La7Ni3 (P6_3mc), -1% biaxial strain parallel to (10-10) by WC → mean density of states in a window of roughly ±0.4 eV centred on E_F 1.158 states/eV per atom
YCuTe2 (P3m1), (10-10) in-plane biaxial strain of +2.4%, no out-of-plane cell relaxation by PET-MAD-S 1.6+D3(BJ) (machine-learned potential) → wavenumber of the lowest-lying optical phonon at the Brillouin zone centre (negative if imaginary) 67.82 cm^-1
GeSi2C3 (Imm2) by rSCAN → mean density of states in a window of roughly ±0.2 eV centred on E_F 0.229 states/eV per atom
w-BN (P63mc) by PBE → theoretical band-gap energy 5.3 eV; vs experiment: BN (h-BN, P63/mmc): band gap 6.1 eV
Hf3ZrO8 (P1) by PBEsol → atomic volume 11 Å^3/atom
KCuAs (P6_3/mmc) by SevenNet-l3i5 (machine-learned potential) → bulk modulus K 32 GPa
LaH2F (P6/mmm), -1% axial strain in the [11-20] direction by PBE → strain energy E_s 0.568 meV per atom, σ (uniaxial, tension positive) -1.002 GPa
Zn4SnSiO8 (I-4), -1.5% biaxial strain parallel to (110) by rigid-ion Morse (force field) → wavenumber of the lowest-lying optical phonon at the Brillouin zone centre (negative if imaginary) 90.10 cm^-1
wurtzite GaP (P63mc) by LDA → atomic volume 20 Å^3/atom; vs experiment: GaP (F-43m): volume 20.24 Å³/atom (diffraction)
Al4ZrC4 (P-3m1) by PBEsol → mean density of states in a window of roughly ±0.4 eV centred on E_F 0.124 states/eV per atom
Sr3Zr2HfO9 (P-3m1) by MACE-MPA-0 (machine-learned potential) → formation energy -3.4 eV per atom
MnCl2 (C2/m), +3% shear deformation between [010] and [100] by rev-vdW-DF2 → magnetic moment per atom 0.0 μB per atom
ScSe (Fm-3m), fixed YSe cell by PBE → bulk modulus K 39 GPa
HfZrO4 (P-4m2), -1.6% axial strain in the [001] direction by PBE → cell length a 3.611 Å, c 5.171 Å, calculated density 8.218 g/cm^3, nearest-neighbor distance averaged over all atoms 2.078 Å, min. Hf–1NN distance 2.073 Å, maximum first-shell bond length around hafnium 2.073 Å
2H-AlP, +1% axial strain in the [11-20] direction by r2SCAN → theoretical minimum direct band gap 2.819 eV; vs experiment: unstrained AlP (F-43m): smallest direct gap 3.6 eV (298 K)
LiIr (P-6m2), +6.75% shear deformation between [0001] and [11-20] by PBEsol → wavenumber of the lowest-lying optical phonon at the Brillouin zone centre (negative if imaginary) 178.2 cm^-1